First-principles data

tetragonal Nb2Cr2CN [P4mm], -0.75% biaxial strain in the (001) plane / SCAN / calculated band gap Eg 0.00 eV
monoclinic Ba2LaCr3O9 [C2] / DFT-r2SCAN / largest local spin magnetic moment μ_spin 2.640 μ_B
trigonal AuBiSe2 [P3m1] / DFT (LDA) / electronic density of states near the Fermi level (within about 0.2 eV) 0.262 states/eV per atom / average Fermi velocity 4.199 10⁵ m/s
orthorhombic SnWO5 [Pmc21], -1% uniaxial strain along [001] / DFT-r2SCAN / largest O–ligand distance in the first coordination shell 1.977 angstrom / strain averaged over the two transverse directions 0.199 %
tetragonal ordered AlP0.75As0.25 [P-4m2], +1.5% biaxial strain in the (001) plane / GFN1-xTB (tight binding) / cell volume per atom 21.7 A^3/atom
monoclinic ordered InP0.75As0.25 [Cm], +0.5% biaxial strain in the (001) plane / HSE06@PBE / calculated lowest direct band-gap energy E_dir 0.956 eV
Zn4S5F3 [Imm2], on the lattice of Ni4S5F3 / DFT-PBEsol / electronic density of states near the Fermi level (within about 0.4 eV) 0.223 states/eV per atom
hexagonal silicon carbide (SiC) [P-6m2] / DFT (LDA) / electronic density of states near the Fermi level (within about 0.2 eV) 0.287 states/eV per atom / average Fermi velocity 10.82 10⁵ m/s
hexagonal tantalum arsenide (TaAs) [P63mc] / SCAN / electronic density of states near the Fermi level (within about 0.2 eV) 1.051 states/eV per atom / average Fermi velocity 4.636 10⁵ m/s
tetragonal YScAs2 [P4/mmm] / MACE-MPA-0 (machine-learned potential) / E_form -1.42 eV atom⁻¹
hexagonal Mo4CP2 [P-62m] / SevenNet-l3i5 (machine-learned potential) / lowest ω_opt(Γ) (< 0 if imaginary) 22.03 cm-1
tetragonal LiCa2LaTi4O12 [I4/mmm] / r²SCAN0 / calculated lowest direct band-gap energy E_dir 4.627 eV
orthorhombic Ca4Mn5P5 [Amm2] / DFT-PBE / cell length a 7.753 angstrom / unit-cell parameter b 3.948 angstrom / c 33.49 angstrom
tetragonal LiBGeO4 [I-4], +1.2% biaxial strain in the (001) plane / HSE06@PBE / calculated band gap Eg 6.63 eV
B20 osmium monosilicide, +1% biaxial strain in the (111) plane / DFT-r2SCAN / cell volume per atom 13.7 A^3/atom; vs measured: unstrained OsSi (P213): volume = 13.22 Å³/atom (diffraction)
ScSbSe2Te, 2D slab / DFT-PBE (remark: doubtful) / ionization potential 6.04 eV
hexagonal ZrTa8AlC6 [P-6m2], -0.8% biaxial strain in the (0001) plane / DFT-PBEsol / calculated band gap Eg 0.00 eV
Sn2OF5 [C2/m] / DFT-PBEsol / cell length a 9.120 angstrom / unit-cell parameter b 6.665 angstrom / c 8.225 angstrom / mass density 5.167 g/cm³ / mean nearest-neighbour distance 2.006 angstrom / angle between the a and c axes of the conventional cell 116.4 deg; vs measured: a = 9.16, b = 6.643, c = 8.339 Å (293 K, diffraction structure refinement, on the paper's own axes)
Li3MnNi2O6 [C2/m] / PBE+U / cell length a 12.88 angstrom / unit-cell parameter b 2.885 angstrom / c 5.886 angstrom / angle between the a and c axes of the conventional cell 103.1 deg
beta-quartz silica, +4.5% uniaxial strain along [1-100] / BKS (force field) / cell volume per atom 14.0 A^3/atom; vs measured: unstrained SiO2 (P6222): volume = 13.23 Å³/atom (diffraction)
trigonal ordered Sn0.5Ge0.25Si0.25 [P3m1] / PET-OMAD-S (machine-learned potential) / lowest ω_opt(Γ) (< 0 if imaginary) 41.90 cm-1
trigonal Tl4Ga4S3Se5 [P3m1], -2% biaxial strain in the (0001) plane / PBE+D3(BJ) / cell volume per atom 25.6 A^3/atom
rhombohedral AgNiAsCl [R3m], +0.8% biaxial strain in the (0001) plane / DFT-PBE / cell volume per atom 18.8 A^3/atom
tetragonal lead titanate, +1.6% uniaxial strain along [110] / DFT-PBE (remark: doubtful: it relaxed to a cell whose proportions differ from the given one's by over 8%) / E(ε) − E(0) 1.794 meV/atom / uniaxial stress (tension positive) 2.543 GPa